First-principles data

HSE06 predicts that trigonal BiMg2AlTe2 in P3m1 has a theoretical direct band gap of 1.19 eV. HSE06 gives monoclinic BaSn3S4 in Pm a theoretical direct band gap of 1.27 eV. HSE06 gives orthorhombic Cs3AsTe4 in Pnma a theoretical direct band gap of 1.13 eV. HSE06 predicts that orthorhombic Cs2TlCuGeTe4 in P2_12_12_1 has a theoretical direct band gap of 1.25 eV and a theoretical band-gap energy (incl. SOC) of 1.02 eV. HSE06 gives trigonal Sb2Te2Se in P-3m1 a theoretical direct band gap of 0.42 eV. In experiments on Sb2Te2Se (alloy, R-3m), the band gap is 0.38 eV (4.2 K, infrared transmission). HSE06 gives orthorhombic Al2SiO5 in Cmc2_1 a theoretical direct band gap of 6.13 eV. Measurements on Al2SiO5 (Pnma) find a band gap of 9.1 eV (single crystal, XPS valence edge plus core-level electron energy loss onset). HSE06 gives orthorhombic NH4LiSeO4 in Pna2_1 a theoretical direct band gap of 6.14 eV. HSE06+D3 gives orthorhombic GaTeCl in Pnnm a theoretical direct band gap of 3.18 eV, a theoretical band-gap energy (incl. SOC) of 2.84 eV, a ρ_calc of 4.64 g/cm3 and a formation energy with respect to competing phases of -45 meV/atom. Measurements on GaTeCl (phase not stated) find a density of 4.17 g/cm³. HSE06 predicts that triclinic Cs6Rb2HfSnO8 in P1 has a theoretical direct band gap of 4.05 eV and a theoretical band-gap energy (incl. SOC) of 4.04 eV. HSE06 predicts that SnGe3Te4 in R3m has a theoretical direct band gap of 0.22 eV. r²SCAN+U gives MgInMoF6 in Imma a theoretical direct band gap of 3.09 eV. HSE06 gives cubic PbF2 in Fm-3m a theoretical direct band gap of 5.85 eV. As measured, PbF2 (Fm-3m) has a band gap of 5.0 eV (CaF2 type, approximate). r2SCAN gives rhombohedral K4BeP2 in R-3m a theoretical direct band gap of 1.60 eV. HSE06 gives triclinic Ca4CoHf5Ti5TaO28 in P1 a theoretical direct band gap of 4.33 eV and a theoretical band-gap energy (incl. SOC) of 4.28 eV. HSE06 gives monoclinic Lu2SiPO6N in Cm a theoretical direct band gap of 5.84 eV, a theoretical band-gap energy (incl. SOC) of 5.60 eV, a ρ_calc of 6.40 g/cm3 and a formation energy with respect to competing phases of 48 meV/atom. HSE06 gives tetragonal AgAu2Ge2Si3P6 in I-42m a theoretical direct band gap of 0.85 eV.